Simulation summary

Experimentally, GaTe (C2/m) has a formation enthalpy of -78 kJ/mol, or -0.40421 eV/atom (298 K, calorimetry). MACE-MPA-0 (machine-learned potential) predicts that gallium(II) telluride (I4/mcm) has a formation enthalpy of -0.28 eV per atom.

PBE gives RuCoPd2Si8 (R-3m) a formation enthalpy of -0.31 eV per atom.

PET-OMat-S (machine-learned potential) predicts that InGa3Sb2As2 (Amm2) has a formation enthalpy of -0.18 eV per atom.

SevenNet-0 (machine-learned potential) gives YGaAlN3 (Cm) a formation enthalpy of -0.97 eV per atom.

r2SCAN gives Al5Cu4Ni (C2/m) (remark: doubtful: it includes the strain energy of another functional's geometry) a formation enthalpy of -0.31 eV per atom.

MACE-MPA-0 (machine-learned potential) gives YIn3As2Br6 (Fmmm) a formation enthalpy of -0.80 eV per atom.

PET-OMat-S (machine-learned potential) predicts that WMo2S3Se3 (Cm) (remark: doubtful: it includes the strain energy of another functional's geometry) has a formation enthalpy of -0.73 eV per atom.

SevenNet-0 (machine-learned potential) predicts that a sheet of Hf2Zr2S4Te3Se has a formation enthalpy of -1.25 eV per atom.

In the lab, PdSn4 (Ccce) shows a formation enthalpy of -135 kJ/mol. PBEsol predicts that PdSn4 (Ccce) has a formation enthalpy of -0.30 eV per atom.

PBEsol predicts that Cd3Se2S (Cc) has a formation enthalpy of -0.59 eV per atom.

vdW-DF-C09 predicts that a sheet of NbSn3S8 (P-3m1) (1 layer) has a formation enthalpy of -0.63 eV per atom.

PBE predicts that Zr2Pt2SiGe3 (Pmm2) (remark: doubtful: it includes the strain energy of another functional's geometry) has a formation enthalpy of -0.57 eV per atom.